Q: What does PBEsol give for Mg₂Cd₄TeSSe₄ (space group C2/m, #12) (-2.25% biaxial strain in the (001) plane, other dimensions held)?
A: The computed energy band gap is 0.00 eV.

Task: estimate the DD-r2SCANH result for Ba₂SiGeO₆ (space group Fm3̄m, #225).
Answer: computed energy band gap 2.57 eV

Q: What does HISS give for LaCu₂Ge₂ (space group I4/mmm, #139)?
A: The computed energy band gap is 0.00 eV.

Q: What does LDA give for Ge₂N₂O (space group Imm2, #44) (-0.8% biaxial strain in the (001) plane)?
A: The computed energy band gap is 2.85 eV.

Q: What does PBEsol give for HfSnSe₄ (space group P2/m, #10) (on the lattice of HfTiSe4)?
A: The computed energy band gap is 0.00 eV.

Q: What does HSE06 give for Mg₅ZnO₆ (space group P4/mmm, #123)?
A: The computed energy band gap is 4.70 eV.

Measurements on SiC (P63mc) find a band gap of 3.3 eV (4H, approximate).
Q: What does QSGW give for 4H-carborundum (space group P6₃mc, #186)?
A: The computed energy band gap is 3.48 eV.

Q: What does HSE06 give for CaMgC₃ (space group Pmn2₁, #31)?
A: The computed energy band gap is 1.93 eV.

Q: What does PBEsol give for Sr₂PtH₄ (space group I4/mmm, #139) (-2% biaxial strain in the (001) plane)?
A: The computed energy band gap is 0.99 eV.

Task: estimate the HSE12s result for VNbN₂ (space group Pmm2, #25).
Answer: computed energy band gap 0.00 eV

Q: What does HSE06 give for LiTlInNbTe4 (space group I222)?
A: The computed energy band gap is 1.47 eV.

Task: estimate the HISS result for In₂ZnGeN₄ (space group Pm, #6) (on the lattice of In2ZnSnN4).
Answer: computed energy band gap 1.63 eV

As measured, Mg2GeO4 (spinel, Fd-3m) has an optical gap of 5.1 eV (film, spectroscopic ellipsometry).
Q: What does LDA give for Mg2GeO4 (space group Cmc21) (on the lattice of Mg2SiO4)?
A: The computed energy band gap is 4.10 eV.

Task: estimate the HSE06 result for Cs₄BeSb₂ (space group R3̄m, #166) (on the lattice of Cs4BeAs2).
Answer: computed energy band gap 2.05 eV

Task: estimate the HISS+SOC result for Nb4SiC2P (space group P-6m2).
Answer: computed energy band gap 0.00 eV

Q: What does HISS give for CdNi₂Si₂ (space group I4/mmm, #139)?
A: The computed energy band gap is 0.00 eV.

Q: What does HSE06 give for Sr₂HgO₃ (space group R3̄m, #166) (on the lattice of Ba2HgO3)?
A: The computed energy band gap is 3.28 eV.

Task: estimate the r²SCAN result for SnPb3C2Ge2 (space group Pmm2) (-1.6% biaxial strain in the (001) plane).
Answer: computed energy band gap 0.00 eV

Task: estimate the HSE06 result for TiNb₂Si₂C₅ (space group P3m1, #156).
Answer: computed energy band gap 0.00 eV

Q: What does PBEsol+SOC give for KIrTe₂ (space group P3̄m1, #164)?
A: The computed energy band gap is 0.50 eV.

Task: estimate the PBEsol result for Nb₄AlGeC₂ (space group P6̄m2, #187).
Answer: computed energy band gap 0.00 eV

Q: What does HSE06 give for PtAuAgZn (space group P4mm, #99)?
A: The computed energy band gap is 0.00 eV.

Measurements on unstrained In2O3 (Ia-3) find an optical gap of 3.7 eV (roughly, the onset of strong absorption, above a weak onset, at an unstated temperature).
Q: What does TM give for In₂O₃ (indium sesquioxide) (space group C2/m, #12) (on the lattice of Sc2O3)?
A: The computed energy band gap is 1.31 eV.

Task: estimate the HSE06 result for PtSe6Br2 (space group P-1).
Answer: computed energy band gap 1.84 eV